Calculated properties

In (I-43d) was studied in r²SCAN, where its average nearest-neighbor distance equals 3.194 Å, its lattice parameter along the a axis equals 6.829 Å and its mean In-site bond distance (CN = 8) equals 3.194 Å. A nanosheet of GeSSe (under an in-plane biaxial strain of +2%) was studied in WC (remark: doubtful), where its ionization energy equals 6.54 eV. tetragonal FeCo6Pt (P4/mmm, No. 123) was studied in PET-OMat-S (machine-learned potential), where its modulus of rigidity (Hill average) equals 86.76 GPa, its Young's modulus (Voigt–Reuss–Hill average) equals 215.8 GPa, its elastic stiffness coefficient c11 equals 206.4 GPa, its elastic stiffness coefficient c12 equals 108.6 GPa, its elastic stiffness coefficient c13 equals 106.1 GPa and its elastic stiffness coefficient c33 equals 206.8 GPa. Within GGA-PBE, cubic Cs2CdHgF6 (Fm-3m, No. 225) is found to have a heat of formation of -2.22 eV/atom. rhombohedral Zn2TiSnO6 (R3, No. 146) was studied in GGA-PBE, where its atomic volume equals 11.3 Å3/atom. Within optB86b-vdW+U, rhombohedral ZnSnS2 (R3m, No. 160) is found to have a me* of 0.43 m0. rhombohedral CdSiO3 (R32, No. 155) (fixed ZnSiO3 cell) was studied in r²SCAN, where its hole conductivity effective mass (directional harmonic mean) equals 1.184 m0. tetragonal Ga2PAs (P-4m2, No. 115) (fixed In2PAs cell) was studied in GGA-PBEsol, where its lowest zone-centre optic mode frequency (negative when imaginary) equals 88.67 1/cm. Within mBJ, tetragonal SnZrSi2O8 (I-4m2, No. 119) (fixed SnGeSi2O8 cell) is found to have a theoretical min. direct gap of 5.476 eV. HfSnSSe3 (P3m1) was studied in GGA-PBE, where its me* equals 0.39 m0. rhombohedral BiSb3Te6 (R3m, No. 160) was studied in LAK (remark: doubtful: it includes the strain energy of another functional's geometry), where its heat of formation equals -0.02 eV/atom. rock-salt InN was studied in LDA, where its θD from the mean sound velocity equals 507.2 K. In the lab, InN (P63mc) shows a Debye temperature of 660 K (298 K). Within PET-OMat-S (machine-learned potential), CsCl-type AlRu is found to have an atomic volume of 13.6 Å3/atom. Experiment gives it a volume of 13.39 Å³/atom (diffraction). orthorhombic TaNb2WO8 (Cmm2, No. 35) was studied in GGA-PBEsol, where its atomic volume equals 11.5 Å3/atom. Within GGA-PBE, monoclinic ZrO2 ((010) plane strained biaxially by -1.5%) (remark: doubtful) is found to have a hole conductivity effective mass (directional harmonic mean) of 3.528 m0. Within GGA-PBEsol, tetragonal RuTl3 (P4_2/mnm, No. 136) is found to have a lowest zone-centre optic mode frequency (negative when imaginary) of 26.32 1/cm. Within PET-MAD-S 1.6 (machine-learned potential), tetragonal RbScTi2O6 (I-42m, No. 121) (at 10 GPa) is found to have an atomic volume of 10.8 Å3/atom. monoclinic WO3 (P2_1/c, No. 14) was studied in LDA, where its atomic volume equals 13.0 Å3/atom. In experiments on WO3 (P4/nmm), the volume is 13.83 Å³/atom (diffraction). Cs3As (Fm-3m) (at 2 GPa) was studied in LDA, where its atomic volume equals 34.7 Å3/atom. When Cs3As (P63cm) at ambient pressure is measured, the volume is 46.77 Å³/atom (293 K, diffraction). cubic Ac2ZnSn (Fm-3m, No. 225) ((001) plane strained biaxially by -1%) was studied in r²SCAN, where its crystal density equals 8.228 g/cm3, its average nearest-neighbor distance equals 3.472 Å, its d_min(Sn–first shell) equals 3.472 Å, its maximum first-shell bond length around tin equals 3.472 Å and its strain component in the direction normal to (001) equals 1.372 %. trigonal In4TeSeS2 (P3m1, No. 156) ((0001) plane strained biaxially by -1.5%) was studied in PBE+D3(BJ), where its atomic volume equals 28.6 Å3/atom. orthorhombic Ta2SiGe (Pmm2, No. 25) (ε_[010] = +0.5%, uniaxial) was studied in r²SCAN, where its theoretical band-gap energy equals 0.00 eV. TaTi3Si4 (Pmmm) (+2.4% biaxial strain in the (100) plane, other dimensions held) was studied in MACE-MPA-0 (machine-learned potential), where its energy relative to the unstrained structure equals 16.17 meV atom⁻¹ and its mean in-plane stress σ∥ (positive = tensile) equals 6.904 GPa. orthorhombic SnSe (Pnma, No. 62) ((100) plane strained biaxially by -1.6%) was studied in LDA, where its lowest zone-centre optic mode frequency (negative when imaginary) equals 31.75 1/cm.